* Cl4Cs2InLi [P4mm, tetragonal]: DFT-PBEsol lattice parameter a 4.887 Å, c 11.42 Å
* (001)-oriented NaCl-type scandium antimonide surface, 11.8 Å thick: DFT-PBEsol (remark: doubtful: it includes the strain energy of another functional's geometry) specific surface energy 0.66 J/m2
* diplatinum silicide [I4/mmm, tetragonal]: PET-OMat-S (machine-learned potential) enthalpy of formation -0.72 eV atom⁻¹ [measured: formation enthalpy -190 kJ/mol, or -0.64 eV/atom (298.15 K, calorimetry)]
* N2ScY, (110)-oriented slab, parent-cubic {100} orientation, thickness of about 10 Å, with replacement of the outermost yttrium by aluminum: hybrid DFT (HSE06) ionisation energy 5.17 eV
* SnS [Pnma], (010) surface, 4.0 Å film: rVV10 (remark: doubtful: it includes the strain energy of another functional's geometry) specific surface energy 0.44 J/m2
* Rb2AgInBr5Cl [I4mm]: DFT-PBEsol (remark: doubtful: the cell and its end members may not have kept one structure) enthalpy of mixing ΔH_mix from the Fm-3m end members Rb2AgInBr6 and Rb2AgInCl6 2.177 meV per atom
* SnGeO2 [P4/nmm], neutral O vacancy (next to 4 Ge), 32-atom cell, from the pure elements: DFT (r2SCAN) (remark: doubtful: it includes the strain energy of another functional's geometry) ΔEf 4.30 eV
* MoNTi [P3m1, trigonal]: DFT-PBEsol lattice parameter a 2.993 Å, c 4.626 Å, crystal density 7.303 g/cm3, mean distance to the closest neighbouring atom 2.066 Å, min. internuclear distance 2.051 Å
* titanium monosilicide [Cmmm, orthorhombic]: DFT-PBEsol near-Fermi-level density of states (DOS, window half-width ≈ 0.4 eV) 0.595 states/eV per atom
* Al3GaB2P6 [Pm]: DFT-PBE average volume per atom 17.6 Å³ per atom
* titania [Pnma, orthorhombic]: CHGNet 0.3.0 (machine-learned potential) average volume per atom 16.7 Å³ per atom [measured: TiO2 (P42/mnm): volume 10.39 Å³/atom (diffraction)]
* Al2BGaN4 [Pm, monoclinic], neutral V_B center, supercell of 32 atoms: r2SCAN+rVV10 net μ_spin per cell 0.999 μ_B, largest on-site spin moment 0.276 μ_B
* molybdenum disilicide [Fmmm, orthorhombic], ε_biaxial = +0.75%, strain plane (110): DFT-PBE lattice parameter a 4.539 Å, unit-cell edge length b 4.582 Å, c 7.928 Å
* (10-10)-oriented hexagonal GePd2 surface, 17.3 Å thick: DFT (LDA) work function φ 5.02 eV
* (110)-oriented AuGeSc surface [F-43m, cubic], 4.4 Å thick: optB88-vdW calculated band gap Eg 0.40 eV
* Br4CdCl2Ge, isolated sheet: DFT-PBEsol EA 5.23 eV
* Ni2GeSi [P21/m]: DFT-PBE enthalpy of formation -0.40 eV atom⁻¹
* Cu3S3SeTa [R3m, rhombohedral]: DFT-PBE harmonic average of the effective mass of holes over crystal directions 0.783 mₑ, enthalpy of mixing ΔH_mix from the P-43m end members Cu3TaS4 and Cu3TaSe4 -2.489 meV per atom
* GeSi2 [P3m1], P substituting for Si (next to 4 Si), 1 in 36: DFT-PBEsol substitution energy 0.23 eV
* (100)-oriented ordered NbAs0.5P0.5 surface [Imm2, orthorhombic], 6.7 Å thick: PW91 (remark: doubtful: it includes the strain energy of another functional's geometry) specific surface energy 2.33 J/m2
* PtCuSn2 [Pnnm], (010) surface, 10.7 Å film: DFT-PBE mean distance to the closest neighbouring atom 2.677 Å, separation of the film's two opposite outermost atomic planes 9.282 Å, min. internuclear distance 2.656 Å
* InAlO3 [R3m], neutral Al-on-In antisite, 35-atom cell, from the pure elements: DFT (r2SCAN) (remark: doubtful: it includes the strain energy of another functional's geometry) ΔEf -2.70 eV
* CdIrLa [P-62m, hexagonal]: DFT-PBEsol enthalpy of formation -0.48 eV atom⁻¹
* (010)-oriented indium monoselenide surface [Pnnm, orthorhombic], 5.5 Å thick: DFT-PBEsol work function φ 4.60 eV [measured: InSe (R3m): work function 4.5 eV ((001) face, XPS secondary-electron cutoff)]
* GeSi3TaW [Amm2, orthorhombic]: SevenNet-l3i5 (machine-learned potential) modulus of rigidity (Hill average) 92.29 GPa, Hill-averaged Young's modulus 240.3 GPa
* Mo2SSe2Te [P3m1], P substituting for Te (site 2 of 2), 1 in 6: MACE-MPA-0+D3(BJ) (machine-learned potential) substitution energy -0.06 eV
* Ga2TeSe [R3m], sheet, 4 layers: PBE+D3(BJ) cleavage energy 0.35 J/m2
* (11-20)-oriented ordered Ga0.5Al0.5N surface [R3m, rhombohedral], 4.7 Å thick: DFT-PBEsol EA 4.02 eV
* F6LiRu [R-3, rhombohedral], Ir_Ru center, 1/4 substitution: DFT-PBE calculated width of the largest electronic gap close to EF 0.627 eV, calculated ε(lowest unoccupied) − ε(highest occupied) 0.000 eV
* Al4GeO8 [C2/m, monoclinic]: DFT-PBE lattice parameter a 11.84 Å, unit-cell edge length b 2.946 Å, c 9.235 Å, crystal density 3.859 g/cm3, mean distance to the closest neighbouring atom 1.813 Å, conventional unit-cell parameter β 124.5 ° [measured: Al4GeO8 (phase not stated): density 3.63 g/cm³]
* Fe2CuNi [P4/mmm], (110) surface, 5.4 Å film: DFT-PBE mean distance to the closest neighbouring atom 2.471 Å, separation of the film's two opposite outermost atomic planes 3.538 Å, min. internuclear distance 2.447 Å
* Bi2InSbTe6, neutral V_Te center (next to 1 Bi and 2 Sb) in a sheet, supercell of 20 atoms: DFT-PBE z_max − z_min of the atomic positions 7.772 Å, mean outward NN displacement Δr around the defect -0.007 Å, greatest distance moved by any host atom 0.566 Å